DFT results

Calculations on Mg4IrNiIn2 intermetallic (P-6m2, #187) with r2SCAN meta-GGA yield a volume of 19 Å³ per atom.
With r2SCAN meta-GGA, we obtain for vanadium ruthenium cobalt silicide (VRuCoSi3) (R3m, #160) (+1% biaxial strain in the (0001) plane) a volume of 14 Å³ per atom.
In experiments on unstrained AuIn2 (Fm-3m), the volume is 22.91 Å³/atom (diffraction). Calculations on AuIn2 intermetallic (Fm-3m, #225) (-0.75% uniaxial strain along [110]) with DFT (PBEsol) yield a volume of 23 Å³ per atom.
Calculations on In5AlP4Sb2 (P3m1) (-1.5% uniaxial strain along [1-100]) with SevenNet-l3i5 (machine-learned potential) yield a volume of 28 Å³ per atom.
With PBEsol+D3(BJ), we obtain for lithium gallium carbide (LiGaC) (F-43m, #216) a volume of 10 Å³ per atom.
Calculations on TaAu5 (C2/m) (at 9 GPa) with HISS+SOC yield a volume of 17 Å³ per atom.
With optB88-vdW, we obtain for RuRhZnSn intermetallic (F-43m, #216) a volume of 16 Å³ per atom.
Experimentally, Se (P21/c) has a volume of 29.25 Å³/atom (150 K, diffraction). With r2SCAN+D3(BJ), we obtain for elemental selenium (Se) (I4/mmm, #139) a volume of 27 Å³ per atom.
Calculations on cesium hexafluoroaurate(V) (CsAuF6) (R-3m, #166) (-1% biaxial strain in the (0001) plane) with r2SCAN+SOC yield a volume of 18 Å³ per atom.
Calculations on LaRh2Si2C (I4/mmm, #139) with DFT-LDA yield a volume of 16 Å³ per atom.
Calculations on ordered ScSi0.5Ge0.5Se3 (R3, #146) with rVV10 yield a volume of 25 Å³ per atom.
Calculations on ordered TiPtGe0.5Si0.5 (P-4m2, #115) with HSE12s yield a volume of 17 Å³ per atom.
Calculations on V3Mo (Cmcm) with MACE-MPA-0 (machine-learned potential) yield a volume of 14 Å³ per atom.
With HSE06 hybrid DFT, we obtain for gadolinium tin sulfide (GdSnS) (P4/nmm, #129) a volume of 29 Å³ per atom.
With r2SCAN meta-GGA, we obtain for palladium mercury sulfide (PdHgS2) (P3m1, #156) (remark: doubtful: it relaxed to a cell whose proportions differ from the given one's by over 8%) a volume of 22 Å³ per atom.
With DFT-LDA, we obtain for rubidium lithium scandium arsenide (RbLi2ScAs2) (P-3m1, #164) a volume of 21 Å³ per atom.